Calculated properties

Calculations on Ga3AlPAs3 in Pmm2 (uniaxial [100] strain of -1.5%) with DFT-PBEsol yield a calculated E_g of 0.92 eV.
Calculations on NaBiPb2O6 in C2/m with DFT-HSE06 yield a calculated E_g of 1.48 eV.
Calculations on CaCu3Si2 in P63/mmc with BEEF-vdW yield a calculated E_g of 0.00 eV.
Measurements on Cu2CdSiS4 (orthorhombic, Pmn21) at ambient pressure find a band gap of 2.45 eV. Calculations on wurtzite-stannite Cu2CdSiS4 (at 2.5 gigapascals) with GLLB-SC yield a calculated E_g of 2.76 eV.
Calculations on K5AgO2Po in P4/mmm with HISS yield a calculated E_g of 2.73 eV.
Calculations on scandium dioxide (ScO2) in C2/m with HSE12 yield a calculated E_g of 5.80 eV.
Calculations on TiNi2Pt in P4/mmm ((001) biaxial strain, ε = +3%) with N12-SX yield a calculated E_g of 0.00 eV.
With AM05, we obtain for Hf2Mn3Ir in R-3m (120-degree spin ordering) a calculated E_g of 0.00 eV.
Calculations on ZnHg3S4 in R3m with GW (G0W0@HSE06) yield a calculated E_g of 0.88 eV.
With DFT-r2SCAN, we obtain for In2GeS in Pmn21 (at 3 gigapascals) a calculated E_g of 0.00 eV.
With WC, we obtain for Ca2IrInO6 in C2/m a calculated E_g of 0.00 eV.
With GW (G0W0@r2SCAN), we obtain for KLaHfTiO6 in F-43m a calculated E_g of 4.03 eV.
Calculations on Mo3Co2Cu3 in R32 (on the lattice of Mo3Ir2Cu3) with PBEsol+DMFT yield a calculated E_g of 0.00 eV.
In experiments on unstrained La3Ga5SnO14 (langasite family, P321), the band gap is 4.6 eV. With DFT-r2SCAN, we obtain for La3Ga5SnO14 in P321 (-3% biaxial strain in the (0001) plane) a calculated E_g of 4.15 eV.
With DFT-HSE06, we obtain for TlCdCrBr6 in P312 a calculated E_g of 2.47 eV.
Calculations on Pb2CSn in Ama2 (+0.5% biaxial strain in the (001) plane) with DFT-PBEsol yield a calculated E_g of 0.00 eV.
Calculations on CO2 in Pbcn (at 4.5 GPa) with r2SCAN+rVV10 yield a calculated E_g of 7.47 eV.
With DFT-PBEsol, we obtain for CrCoGe in P-62m a calculated E_g of 0.00 eV.
With SCAN+rVV10, we obtain for PtSSe in P63mc (on the lattice of HfSSe) a calculated E_g of 1.19 eV.
Calculations on Mg2Sc6O in Fm-3m with DFT-PBEsol yield a calculated E_g of 0.00 eV.
Calculations on PbHg2ZnS4 in R3m with DFT-HSE06 yield a calculated E_g of 1.34 eV.
With r2SCAN0, we obtain for LaScAl2O6 in R32 a calculated E_g of 6.72 eV.
With DFT-PBEsol, we obtain for RuIr8 in I4/mmm (+3% uniaxial strain along [100], other dimensions held) a calculated E_g of 0.00 eV.
Calculations on strontium molybdate(IV) (SrMoO3) in Imma (strained +4.5% in shear between [100] and [001]) with AM05+U yield a calculated E_g of 0.00 eV.
In experiments on unstrained Ga2PAs (alloy, F-43m), the band gap is 2.0 eV (300 K). With HISS, we obtain for Ga2PAs in Cm ((010) biaxial strain, ε = +3%) a calculated E_g of 1.76 eV.
Calculations on Ca3HfRh8 in P3m1 with MS-B86bl yield a calculated E_g of 0.00 eV.
Calculations on In5N3Sb2 in R3m with DFT-HSE06 yield a calculated E_g of 0.00 eV.
With r2SCAN+rVV10, we obtain for C5RuSe5 in C2/c (at 8 gigapascals) a calculated E_g of 0.55 eV.
In experiments on unstrained LaBi2O4Cl (P21/c), the band gap is 2.79 eV (powder, optical absorption edge). With DFT-r2SCAN, we obtain for LaBi2O4Cl in P4/mmm ((001) biaxial strain, ε = +0.5%) a calculated E_g of 1.60 eV.
With evGW0@PBEsol, we obtain for a sheet of Ge2Bi2Se5 a calculated E_g of 0.95 eV.
With DFT-r2SCAN, we obtain for SnGe3S2TeSe in Cm (at 0.5 gigapascals) (remark: doubtful: the gap is so narrow that the bands may be crossed or inverted) a calculated E_g of 0.14 eV.
Calculations on Sr2Pd3AuBi4 in P-4m2 with HISS yield a calculated E_g of 0.00 eV.